PBEsol predicts that CaCl<sub>6</sub>In<sub>2</sub>Sr [R3, no. 146] has a m<sub>h</sub>* (harmonic average over directions) of 4.162 mₑ. r2SCAN+rVV10 gives wolframite-type MgO<sub>4</sub>W [P2/c, no. 13] ((001)-plane biaxial strain: +0.5%) (remark: doubtful) a m<sub>h</sub>* (harmonic average over directions) of 2.487 mₑ. LDA gives Ga<sub>2</sub>HfMgO<sub>6</sub> [R3, no. 146] (remark: doubtful) a m<sub>h</sub>* (harmonic average over directions) of 2.123 mₑ. GAM gives chalcopyrite ZnGeP2 [I-42d] (-1% biaxial strain in the (110) plane) a m<sub>h</sub>* (harmonic average over directions) of 0.266 mₑ, an energy relative to the unstrained structure of 2.398 meV/atom and an average of the two in-plane principal stresses (tension taken as positive) of -1.778 GPa. In experiments on unstrained ZnGeP2 (chalcopyrite, I-42d), the hole mass is 0.5 m_e. r2SCAN+D3(BJ) gives C20H14N2 [P-1] (at 1 GPa) a m<sub>h</sub>* (harmonic average over directions) of 2.686 mₑ. rVV10 predicts that C<sub>13</sub>H<sub>10</sub>N<sub>4</sub>O<sub>5</sub> [C2, no. 5] (at p = 0.5 GPa) (remark: doubtful) has a m<sub>h</sub>* (harmonic average over directions) of 3.052 mₑ. r2SCAN+D3(BJ) predicts that HfSSe<sub>7</sub>Sn<sub>3</sub> [P3m1, no. 156] has a m<sub>h</sub>* (harmonic average over directions) of 0.310 mₑ. LDA predicts that ClGeH<sub>3</sub> [Cmc2<sub>1</sub>, no. 36] has a m<sub>h</sub>* (harmonic average over directions) of 0.989 mₑ. PBEsol gives NaBiSn2O6 [C2/m] a m<sub>h</sub>* (harmonic average over directions) of 2.933 mₑ, a G<sub>VRH</sub> of 29.16 GPa, a Hill-averaged Young's modulus of 72.12 GPa, a Poisson's ratio (Hill) of 0.237 and a longitudinal sound speed in the polycrystalline material of 3.836 km/s. r2SCAN+rVV10 predicts that Bi<sub>4</sub>Pb<sub>4</sub>Se<sub>5</sub>Te<sub>5</sub> [Pm, no. 6] has a m<sub>h</sub>* (harmonic average over directions) of 0.271 mₑ. PBEsol predicts that CdP<sub>2</sub>Si [I-42d, no. 122] (-2.4% strain along [110], no Poisson relaxation) has a m<sub>h</sub>* (harmonic average over directions) of 0.272 mₑ, an energy relative to the unstrained structure of 5.645 meV/atom and a σ (uniaxial, tension positive) of -3.665 GPa. Experiment gives unstrained CdP2Si (chalcopyrite, I-42d) a hole mass of 0.7 m_e. PBEsol predicts that O<sub>3</sub>W [P-42<sub>1</sub>m, no. 113] (remark: doubtful) has a m<sub>h</sub>* (harmonic average over directions) of 1.676 mₑ. rVV10 gives C<sub>14</sub>H<sub>12</sub>N<sub>2</sub>S<sub>4</sub> [P-1, no. 2] (remark: doubtful) a m<sub>h</sub>* (harmonic average over directions) of 4.430 mₑ. PBEsol gives Ag3Zn2F7 [I4/mmm] (at 16 GPa) a m<sub>h</sub>* (harmonic average over directions) of 2.604 mₑ. HSE06 gives AlBiMg<sub>2</sub>O<sub>6</sub> [R3, no. 146] ((0001)-plane biaxial strain: +1.6%) (remark: doubtful) a m<sub>h</sub>* (harmonic average over directions) of 1.892 mₑ. r²SCAN predicts that CuGdSTe [R-3m, no. 166] (+1% [0001] uniaxial strain) has a m<sub>h</sub>* (harmonic average over directions) of 0.462 mₑ and a maximum atom-resolved spin moment of 6.763 μB. r²SCAN gives NiWO4 [P2/c] (+1.5% uniaxial strain along [010]) (remark: doubtful) a m<sub>h</sub>* (harmonic average over directions) of 2.243 mₑ. r²SCAN predicts that HfS<sub>3</sub>Sr [I4/mcm, no. 140] has a m<sub>h</sub>* (harmonic average over directions) of 0.350 mₑ. PBEsol gives MnO<sub>4</sub>S [Cmcm, no. 63] (applied [010]–[100] shear of +4.5%) a m<sub>h</sub>* (harmonic average over directions) of 1.251 mₑ, a maximum atom-resolved spin moment of 4.520 μB, an energy relative to the unstrained structure of 2.270 meV/atom and a shear stress τ of 1.348 GPa. In experiments on unstrained MnO4S (Cmcm), the ordered moment is 4.8 μB (for Mn, 4.2 K, neutron powder diffraction). r2SCAN+D3(BJ) predicts that ScOI [C2/m] (-3% biaxial strain in the (100) plane) has a m<sub>h</sub>* (harmonic average over directions) of 0.658 mₑ and an average of the two in-plane principal stresses (tension taken as positive) of -5.425 GPa. optB88-vdW predicts that H<sub>8</sub>N<sub>2</sub>S<sub>2</sub>Sn<sub>4</sub> [C2/c, no. 15] ((001)-plane biaxial strain: +2%) has a m<sub>h</sub>* (harmonic average over directions) of 3.147 mₑ. r²SCAN gives Ba<sub>3</sub>O<sub>5</sub>Sn [P-43m, no. 215] (remark: doubtful) a m<sub>h</sub>* (harmonic average over directions) of 1.157 mₑ. TASK gives CaBeSbH [P3m1] a m<sub>h</sub>* (harmonic average over directions) of 0.290 mₑ. r2SCAN+D3(BJ) predicts that MgSn3Zn2O6 [Cmm2] has a m<sub>h</sub>* (harmonic average over directions) of 0.720 mₑ.